Calculated properties

1. cristobalite SiO$_{2}$ in P4$_{1}$2$_{1}$2, tetragonal: BKS (force field) atomic volume 13.2 Å³/atom [expt.: volume = 14.40 Å³/atom (338 K, diffraction)]
2. CuPt-ordered InGaAs2 in R3m: DFT-PBE atomic volume 26.7 Å³/atom
3. Ti$_{2}$CoCuSb$_{2}$ in R3m, rhombohedral: DFT-PBEsol atomic volume 17.1 Å³/atom
4. MgZnO$_{2}$ in P3m1, trigonal: PET-OMat-S (machine-learned potential) atomic volume 12.3 Å³/atom
5. LuF$_{3}$ in P$\bar{3}$m1, trigonal: DFT-PBE atomic volume 14.4 Å³/atom
6. Pt2CuZn in Fm-3m: DFT-PBEsol atomic volume 13.5 Å³/atom
7. Pb2SnSTe2 in Cm: DFT-PBEsol atomic volume 30.1 Å³/atom
8. W2SSe3 in C2/m: r2SCAN+D3(BJ) atomic volume 19.9 Å³/atom
9. CoNiGeSi in P2$_{1}$, monoclinic: SevenNet-l3i5 (machine-learned potential) atomic volume 11.9 Å³/atom
10. Zr$_{2}$TaC$_{3}$ in P$\bar{3}$m1, trigonal: DFT (r2SCAN) atomic volume 12.4 Å³/atom
11. Al$_{5}$InP$_{6}$ in Cm, monoclinic: DFT-PBEsol atomic volume 21.2 Å³/atom
12. Rb$_{2}$CO$_{3}$ in P6$_{3}$/mcm, hexagonal: DFT-PBE atomic volume 18.3 Å³/atom [expt.: Rb2CO3 (P21/c): volume = 17.98 Å³/atom (diffraction)]
13. GdY in P-6m2: PET-OMat-S (machine-learned potential) atomic volume 33.0 Å³/atom
14. AlGa$_{3}$N$_{4}$ in Pm$\bar{3}$m, cubic: CHGNet 0.3.0+D3(BJ) (machine-learned potential) atomic volume 9.3 Å³/atom
15. AlGa$_{2}$B$_{3}$N$_{3}$P$_{3}$ in P$\bar{6}$2m, hexagonal: DFT (LDA) atomic volume 14.5 Å³/atom
16. FeB-type YNi in Pnma, orthorhombic: DFT-PBEsol atomic volume 19.3 Å³/atom [expt.: volume = 20.34 Å³/atom (diffraction)]
17. Ni5Cu in Cm: DFT-PBE atomic volume 11.1 Å³/atom
18. GeSi$_{5}$ in C2/m, monoclinic: DFT-PBE atomic volume 20.9 Å³/atom
19. MoReSe$_{4}$ in Cm, monoclinic: PBE+D3(BJ) atomic volume 19.5 Å³/atom
20. Ta$_{2}$GeSi$_{3}$ in C2, monoclinic: DFT-PBE atomic volume 15.2 Å³/atom
21. Nb8CN7 in P-3m1: DFT-PBE atomic volume 10.8 Å³/atom
22. Cu2In2SSe2Te in C2: DFT-PBE atomic volume 25.8 Å³/atom
23. SiGe3 in P-4m2: PET-OMat-S (machine-learned potential) atomic volume 22.9 Å³/atom
24. Ni$_{2}$Cu$_{3}$ in Immm, orthorhombic: EAM (force field) atomic volume 11.6 Å³/atom